First-principles data

compound, space group, case, theory, remark, result, measured
ordered In0.5Ga0.5S, C2, -, LDA, -, average volume per atom 23.7 Å³/atom, -
ordered In0.8Ga0.2As0.6Sb0.4, R3m, "(11-20) biaxial strain, ε = +1%", PET-OMAD-S (machine-learned potential), -, strain energy 1.694 meV atom⁻¹; mean in-plane stress σ_∥ (positive = tensile) 0.903 GPa, -
InGa6As7, I-4m2, -, PET-MAD-S 1.6 (machine-learned potential), -, stiffness matrix element C44 48.43 GPa; ν_VRH 0.244; empirically estimated Vickers hardness 5.707 GPa; longitudinal wave speed c_L in a polycrystal 4.583 km s⁻¹; v_t (polycrystal) 2.666 km s⁻¹; elastic Debye temperature θ_D 307.0 K, -
InBiTe2, C2/m, -, PBEsol, -, Te-site bond length averaged over the 4 nearest neighbours 3.002 Å, -
Co2Ge2Zr, I4/mmm, "biaxially strained by +1.6% in the (110) plane, cell otherwise fixed", r2SCAN, -, avg. NN distance r_NN 2.437 Å; minimum first-shell coordination distance d_min of Zr 2.957 Å; longest Zr bond length in the first coordination shell 3.176 Å, -
F6NO2P, C2/m, -, HSE06+BSE, -, binding energy E_bind of the lowest momentum-direct exciton 3.200 eV; energy of the first bright exciton 3.561 eV, -
Ag3In3SeTe5, Cm, -, PBEsol, -, N(E) within ~0.4 eV of E_F 0.462 states/eV per atom; G_VRH 22.47 GPa; Hill-averaged Young's modulus 60.21 GPa; frequency of the highest optical mode at Γ in the computed cell 138.3 cm^-1; ΔH_mix relative to AgInSe2 (R-3m) and AgInTe2 (R-3m) 5.954 meV atom⁻¹; ν_VRH 0.340, -
O5Sc2Sr2, C2/m, -, HSE06+BSE, -, n at 589 nm including e–h interaction 2.049, -
ordered TlGaS1.5Te0.5, P3m1, pressurized to 2 GPa, r2SCAN+D3(BJ), without LO-TO splitting, highest optical phonon frequency at Γ 289 cm^-1, -
Cd3Hg2S2Te3, Imm2, -, PBE0-1/3, -, calculated E_g (direct) 1.690 eV, -
Si4TiVZr2, Pm, -, PBEsol, -, E_form -0.78 eV/atom, -
CoW, P4/mmm, -, r2SCAN, without LO-TO splitting, highest optical phonon frequency at Γ 240 cm^-1, -
MoRuV2, Fm-3m, -, PBEsol+SOC, doubtful, average v_F 2.999 10⁵ m/s, -
ordered Cd0.25Zn0.75O, P-4m2, -, PBEsol, -, E_form -1.33 eV/atom, -
F6MgSn, Fm-3m, -, DD-r2SCANH, -, calculated E_g (direct) 12.19 eV, -
SrGa4O7, C2/c, -, r2SCAN, -, minimum first-shell coordination distance d_min of Ga 1.798 Å; longest Ga bond length in the first coordination shell 1.888 Å, -
B2Mn2Si, Cmmm, -, PBEsol+DMFT, -, largest local d moment surviving at long times in the paramagnet 0.339 Bohr magnetons; maximum equal-time d-shell moment 1.833 Bohr magnetons; QP mass enhancement 1.433, -
tetragonal BaNi2As2, I4/mmm, -, optB86b-vdW, -, average volume per atom 19.8 Å³/atom, -
PtRu3Y2, R-3m, -, PBEsol, -, lowest zone-center optical phonon frequency (negative if imaginary) 91.60 cm^-1, -
ZnCd4SSe4, Imm2, -, GW (G0W0@r2SCAN), -, calculated E_g (direct) 1.635 eV, -
LiO, P4_2/mnm, pressurized to 6 GPa, r2SCAN, doubtful: two programs disagree under PBEsol, unit cell dimension c 3.497 Å, -
BiRbSeTe, R3m, constrained to the RbBiSTe lattice, PBEsol, -, lowest zone-center optical phonon frequency (negative if imaginary) 62.03 cm^-1; ε_∞ (isotropic average) 10.63; directionally averaged long-wavelength refractive index 3.260, -
cubic F3Sc, -, -, r2SCAN, -, total (electronic + ionic) dielectric constant 7.4, -
Ba2CN2Cl2, C2/m, -, PET-OMAD-S (machine-learned potential), -, average volume per atom 24.1 Å³/atom, -
BaAgBiSeS2, Pm, -, MS2, doubtful: it includes the strain energy of another functional's geometry, ΔH_mix relative to BaAgBiSe3 (P21/m) and BaAgBiS3 (P21/m) 13.86 meV atom⁻¹, -
LaLuO6Sc2, P3m1, -, MACE-MPA-0 (machine-learned potential), -, average volume per atom 13.0 Å³/atom, -
Ta3Mg, P4/mmm, -, HSE06, -, N(E) within ~0.2 eV of E_F 0.633 states/eV per atom; average v_F 4.453 10⁵ m/s; G_VRH 65.08 GPa; Hill-averaged Young's modulus 163.9 GPa; stiffness matrix element C11 202.4 GPa; stiffness matrix element C12 98.99 GPa, -
wurtzite TeZn, P6_3mc, -, r2SCAN, -, average volume per atom 28.6 Å³/atom, volume 27.59 Å³/atom (diffraction)
BaGe2In4Si, P4/mmm, -, r2SCAN, -, N(E) within ~0.2 eV of E_F 0.362 states/eV per atom, -
Pt3CuAl2, P3m1, -, rMS-RPBEl, -, N(E) within ~0.2 eV of E_F 0.485 states/eV per atom, -
Ag2GeLaSi, I4mm, -, SevenNet-l3i5 (machine-learned potential), -, G_VRH 29.94 GPa; Hill-averaged Young's modulus 80.10 GPa; stiffness matrix element C11 120.5 GPa; stiffness matrix element C12 58.02 GPa; stiffness matrix element C13 66.40 GPa; stiffness matrix element C33 117.5 GPa, -
IrRbSe2, R3m, -, r2SCAN, -, average volume per atom 24.3 Å³/atom, -